Calculated properties

According to r²SCAN, ordered Si0.5Sn0.5 in I-4m2 has a D(E) averaged from about 0.2 eV below to about 0.2 eV above E_F of 0.388 states/eV per atom and a ⟨v_F⟩ of 12.63 10⁵ m/s. According to PET-OMat-S (machine-learned potential), Al2Mg in Cmcm has a relative energy vs. I4/mmm ordering of 3.997 meV atom⁻¹. According to LAK, Y6ScInN8 in P2/m has a calculated lowest direct bandgap of 1.078 eV. According to PET-OMat-S (machine-learned potential), CoMgO6Ti2 in R3 (ε_[1-100] = +3.6%, uniaxial) has a V/N of 10.7 Å3/atom. At the LAK level, L21 FeRu2Sn (+2.4% equibiaxial strain in (001)) shows a D(E) averaged from about 0.2 eV below to about 0.2 eV above E_F of 0.415 states/eV per atom, a ⟨v_F⟩ of 5.217 10⁵ m/s, a spin polarization near E_F of -4.68 % and a maximum spin magnetic moment on a single atom of 3.375 μ_B. Measurements on unstrained FeRu2Sn (Fm-3m) find an ordered moment of 3.16 μB (for Fe, 15 K, neutron powder diffraction). At the LDA level, Cr5Te8 in C2/m (biaxially strained by +2% in the (001) plane, cell otherwise fixed) shows a total magnetic moment per atom of 0.64 μ_B/atom. As measured, unstrained CrTe1.6 (alloy, C2/m) has a saturation moment per atom of 0.9231 μB (saturation magnetization). At the LDA level, ordered SnS0.5SeTe0.5 in P3m1 (+2% equibiaxial strain in (0001)) shows a D(E) averaged from about 0.2 eV below to about 0.2 eV above E_F of 0.254 states/eV per atom. At the MACE-MPA-0 (machine-learned potential) level, Sc2O2Te in I4/mmm shows a formation energy per atom of -2.86 eV atom⁻¹. At the MACE-MPA-0 (machine-learned potential) level, Cr3O8W in Cmmm (-1.6% equibiaxial strain in (001)) shows a V/N of 10.5 Å3/atom. At the r²SCAN level, CuF5Li4 in I4/mmm (remark: doubtful: it includes the strain energy of another functional's geometry) shows a formation energy per atom of -2.73 eV atom⁻¹. According to GGA-PBE, AlMoW in Imm2 (external pressure of 16 GPa) has a D(E) averaged from about 0.2 eV below to about 0.2 eV above E_F of 0.597 states/eV per atom and a ⟨v_F⟩ of 5.125 10⁵ m/s. At the GGA-PBEsol level, ordered Ba0.5Sr0.5F2 in R-3m (remark: doubtful) shows a harmonic average of the effective mass of holes over crystal directions of 4.828 m₀. At the GGA-PBEsol level, ordered AgGaSe0.5Te1.5 in Pmm2 (external pressure of 4.5 GPa) shows an a-axis lattice constant of 3.904 angstrom, a lattice parameter b of 5.568 angstrom, a cell parameter along the c axis of 7.928 angstrom, a density of 7.870 g cm⁻³, a mean nearest-neighbour distance of 2.733 angstrom and an average distance from the Ag site to its 6 nearest neighbors of 2.807 angstrom. At the LDA level, PdReTe4 in P-3m1 (at 6 GPa) shows a D(E) averaged from about 0.2 eV below to about 0.2 eV above E_F of 0.880 states/eV per atom. According to PET-OMat-S (machine-learned potential), GeHfNiSi in Pm (remark: without LO-TO splitting) has a highest optical phonon frequency at Γ of 351 cm⁻¹. At the r²SCAN level, K2La2O10V3 in I4/mmm shows a maximum spin magnetic moment on a single atom of 0.980 μ_B. At the MACE-MPA-0 (machine-learned potential) level, Mo2Ta in I4/mmm shows a V/N of 16.4 Å3/atom. According to PBE+D3(BJ), Br2O2PbZr in P4mm has a softest optical mode frequency at q = 0 (negative if unstable) of -49.15 cm⁻¹. According to PET-OMAD-S (machine-learned potential), AsCd2Cl in R3m (+2.4% equibiaxial strain in (0001)) (remark: without LO-TO splitting) has a highest optical phonon frequency at Γ of 211 cm⁻¹. At the GGA-PBE level, ordered Mg0.25Cd0.25Zn0.5O in P3m1 (biaxially strained by +2.25% in the (0001) plane, cell otherwise fixed) shows a ΔE vs. the undeformed cell of 9.340 meV atom⁻¹ and an average in-plane stress (tensile positive) of 4.985 GPa. According to EAM (force field), Co5Ag2Cu in P3m1 (-1.5% biaxial strain in the (0001) plane) has a ΔE vs. the undeformed cell of 4.917 meV atom⁻¹ and an average in-plane stress (tensile positive) of -4.199 GPa. According to PET-OMAD-S (machine-learned potential), InAlAsSb in Pmm2 (+1.5% biaxial strain in the (100) plane) has a ΔE vs. the undeformed cell of 3.793 meV atom⁻¹ and an average in-plane stress (tensile positive) of 1.426 GPa. According to r²SCAN, L10 GaTi in P4/mmm has a V/N of 15.5 Å3/atom. At the LDA level, Ag3CuI4 in R-3m shows a formation energy per atom of -0.34 eV atom⁻¹. According to PET-OMat-S+D3(BJ) (machine-learned potential), CuLi3O3 in P42/mnm (+3% equibiaxial strain in (001)) has a V/N of 9.7 Å3/atom. At the revPBE+D3(BJ) level, sinoite (disilicon dinitride oxide) (+0.5% equibiaxial strain in (001)) shows a m_e* of 0.47 m₀. According to SevenNet-l3i5+D3(BJ) (machine-learned potential), Li8GeO6 in R-3 has a V/N of 8.0 Å3/atom. Experimentally, Li8GeO6 (P63cm) has a volume of 9.37 Å³/atom (diffraction). According to GGA-PBE, GaTaO4 in Cmc21 (+1% biaxial strain in the (010) plane) has a m_e* of 0.66 m₀. At the GGA-PBEsol level, MoTa2W2 in Fmm2 shows an a-axis lattice constant of 3.176 angstrom, a lattice parameter b of 4.563 angstrom, a cell parameter along the c axis of 22.53 angstrom, a density of 16.79 g cm⁻³, a mean nearest-neighbour distance of 2.722 angstrom and a shortest bond length from Ta to its first coordination sphere of 2.752 angstrom. At the SevenNet-l3i5+D3(BJ) (machine-learned potential) level, ordered CuIn0.5Al0.5O2 in P-3m1 shows a V/N of 11.9 Å3/atom. According to PET-OMAD-S+D3(BJ) (machine-learned potential), α-Zn3P2 in P42/nmc (-1% biaxial strain in the (100) plane) has a V/N of 17.1 Å3/atom. When unstrained Zn3P2 (P42/nmc) is measured, the volume is 18.59 Å³/atom (diffraction). According to HSE06@PBE, ordered Ge2.5Si0.5N4 in I-4 (biaxially strained by -4.5% in the (100) plane, cell otherwise fixed) has a calculated lowest direct bandgap of 4.590 eV.